DFT results

Formula, Symmetry, Case, Method, Result, observed
ZnNiSc2, P4/mmm, -, AM05, computed band gap 0.00 eV, -
ordered HgS0.25Te0.25Se0.5, Cm, -, LDA, volume 29.1 Å³/atom, -
RbCsHOCl, P1, (001)-plane biaxial strain: -0.75%, HSE, computed band gap 4.68 eV, -
silver thioaluminate (AgAlS2), P3m1, (11-20)-plane biaxial strain: +0.75%, HLE16, computed smallest direct gap 2.908 eV, "unstrained AgAlS2 (I-42d): band gap = 3.13 eV (single crystal, room-temperature gap)"
AlGaNAs, R3m, -, PET-OMat-S (machine-learned potential), formation energy -0.30 eV/atom, -
ordered GaP0.5As0.25Sb0.25, P3m1, -1% strain applied along the [1-100] axis, CAM-B3LYP, volume 22.8 Å³/atom, -
AlB5P5As, Pm, +2% strain applied along the [010] axis, HISS, "computed smallest direct gap 1.143 eV; energy relative to the unstrained cell 5.165 meV/atom; uniaxial stress, positive in tension 6.206 GPa", -
mercury(II) telluride (HgTe), P4_2/mnm, (001)-plane biaxial strain: +1%, LDA, "energy relative to the unstrained cell 0.932 meV/atom; mean in-plane stress, positive in tension 0.464 GPa", -